HSEsol gives thiospinel CuV₂S₄ (at p = 3 GPa) a largest local spin magnetic moment μ_spin of 1.558 Bohr magnetons.
MACE-MPA-0 (machine-learned potential) gives yttrium gallium oxide (YGaO₃) (R32) a K_0 of 158 GPa.
PET-OMat-S (machine-learned potential) gives intermetallic Ti₂AgIn (P4mm) (+1% strain applied along the [100] axis) (remark: without LO-TO splitting) a highest-frequency Γ mode without LO–TO splitting of 271 cm⁻¹.
LDA predicts that NbMo3S8 (Imm2) (-2.4% uniaxial strain along [100], other dimensions held) has a strain energy of 7.687 meV/atom and a uniaxial tensile stress (negative in compression) of -6.079 GPa.
r2SCAN predicts that ZrTaNb2N4 (P3m1) (+1.2% biaxial strain in the (0001) plane) has a lattice parameter a of 3.045 Å, a lattice constant c of 11.11 Å, a theoretical density of 9.566 g/cm3, an average nearest-neighbour interatomic distance of 2.221 Å, a smallest first-neighbour distance of nitrogen of 2.195 Å and a longest N bond length in the first coordination shell of 2.293 Å.
PBE predicts that CuPt-ordered InGaSb₂ (-2.4% biaxial strain parallel to (0001), zero out-of-plane strain) (remark: without LO-TO splitting) has a highest-frequency Γ mode without LO–TO splitting of 209 cm⁻¹.
PBE gives B2 MgLa (Pm3̄m) ((001)-plane biaxial strain: -1%) a theoretical density of 4.397 g/cm3, an average nearest-neighbour interatomic distance of 3.421 Å, a smallest first-neighbour distance of magnesium of 3.421 Å, a longest Mg bond length in the first coordination shell of 3.421 Å and a strain along the (001) plane normal of 1.173 %.
SCAN predicts that NaMg14Nb (P-6m2) has a formation enthalpy of 0.10 eV/atom.
r2SCAN gives a sheet of Mo2SeTe3 (-0.5% uniaxial strain along a shortest lattice vector) a calculated E_g of 1.24 eV.
SevenNet-0 (machine-learned potential) gives TiSiC₂ (R3m) a K_0 of 191 GPa.
PBE predicts that Ta2NbAsO10 (Amm2) (+3% biaxial strain in the (001) plane, other dimensions held) has an average nearest-neighbour interatomic distance of 1.834 Å, a smallest first-neighbour distance of oxygen of 1.729 Å and a longest O bond length in the first coordination shell of 2.034 Å.
Stillinger-Weber (force field) gives Zn₂SSe (P4̄m2) ((110)-plane biaxial strain: +1.6%) a volume per atom of 21.8 Å^3/atom.
PBEsol predicts that intermetallic Ru₂Ni (P4/nmm) has a theoretical density of 11.61 g/cm3, an average nearest-neighbour interatomic distance of 2.550 Å, a lattice parameter a of 2.631 Å, a lattice constant c of 10.79 Å and an avg. 1NN shell distance (Ru site) of 2.698 Å.
LDA predicts that W3C (Pnma) (-1.6% biaxial strain in the (010) plane) has a mean density of states in a window of roughly ±0.4 eV centred on E_F of 0.442 states/eV per atom, a strain energy of 12.95 meV/atom and a mean biaxial stress (tension positive) of -10.02 GPa.
As measured, Te (P3221) has a shear modulus of 16.7 GPa (A8), a Young's modulus of 41 GPa, a C11 of 34.4 GPa (trigonal, single crystal, 298 K), a C12 of 9 GPa (single crystal, 293 K, ultrasonic), a C13 of 24.9 GPa (single crystal) and a C33 of 71.7 GPa (single crystal). PBEsol gives trigonal Te (P3₂21) a modulus of rigidity (Hill average) of 24.99 GPa, a Hill Young's modulus E_H of 61.66 GPa, a single-crystal elastic constant C11 of 57.66 GPa, a single-crystal elastic constant C12 of 13.76 GPa, a single-crystal elastic constant C13 of 35.14 GPa and a single-crystal elastic constant C33 of 90.73 GPa.
PET-MAD-S 1.6 (machine-learned potential) gives K2PbBrF6 (Fm-3m) (remark: without LO-TO splitting) a highest-frequency Γ mode without LO–TO splitting of 487 cm⁻¹.